First-principles data

Within DFT (r2SCAN), Sc2CO in R-3m (+1.6% biaxial strain in the (0001) plane) is found to have a volume of 12.4 Å³ per atom.
Within CHGNet 0.3.0 (machine-learned potential), ordered In0.75Ga0.25P in P-43m is found to have a volume of 24.5 Å³ per atom.
Within PET-MAD-S 1.6 (machine-learned potential), MoSn3S8 in R-3m (+2% biaxial strain in the (0001) plane) is found to have a volume of 24.4 Å³ per atom.
Within SevenNet-0 (machine-learned potential), Cd2Zn3S3Se2 in R3m (+1.6% biaxial strain in the (0001) plane) is found to have a volume of 24.4 Å³ per atom.
MnSnTa2O8 in C2/m (+2.4% biaxial strain in the (100) plane) was studied in DFT-PBE, where its volume equals 15.7 Å³ per atom.
La4Y2O9 in C2/m (-1.5% biaxial strain in the (001) plane) was studied in DFT-PBEsol, where its volume equals 14.7 Å³ per atom.
Within DFT-PBEsol, ZnSiN2 (zinc silicon nitride) in R3m (-2.25% uniaxial strain along [11-20]) is found to have a volume of 10.3 Å³ per atom.
InScN2 in P3m1 (at 3 GPa) was studied in RPBE, where its volume equals 15.3 Å³ per atom.
Within DFT (LDA), alpha-tin monoxide in P4/nmm is found to have a volume of 16.9 Å³ per atom. Experimentally, it has a volume of 18.13 Å³/atom (296 K, diffraction).
Within DFT (r2SCAN), MnZnSb2O7 in C2 is found to have a volume of 14.3 Å³ per atom.
CuAu2In3 in P3m1 was studied in PET-OMat-S (machine-learned potential) (remark: doubtful: it relaxed to a cell whose proportions differ from the given one's by over 8%), where its volume equals 22.5 Å³ per atom.
InGaO3 in Cm was studied in DFT-PBE, where its volume equals 12.5 Å³ per atom. In the lab, InGaO3 (P63/mmc) shows a volume of 11.42 Å³/atom (diffraction).